WC predicts that Cd2Zn3Te5 [I-4m2] has a conduction-band effective mass of 0.07 m_0.
AM05 gives In3Al3P4As2 [P3m1] a conduction-band effective mass of 0.10 m_0.
rMS-RPBEl gives RbSc2TlSe4 [P-6m2] (on the lattice of RbY2TlSe4) a conduction-band effective mass of 1.13 m_0.
r2SCAN gives LaAgO3 [Ama2] (remark: doubtful) a conduction-band effective mass of 2.52 m_0.
LDA predicts that SnPtS4 [P3m1] (biaxial ε_∥ = -3%, (0001) plane) has a conduction-band effective mass of 0.52 m_0.
mBJ gives Sc2InGaO6 [R3] (+1.5% uniaxial strain along [11-20], other dimensions held) a conduction-band effective mass of 0.54 m_0.
LDA gives BaSrZr3O8 [Cm] a conduction-band effective mass of 1.69 m_0.
As measured, Bi2O2Se (I4/mmm) has an electron mass of 0.17 m_e (tetragonal anti-ThCr2Si2 type, single crystal, in the basal plane, Shubnikov-de Haas). PBEsol predicts that Bi2O2Se [I4/mmm] has a conduction-band effective mass of 0.16 m_0.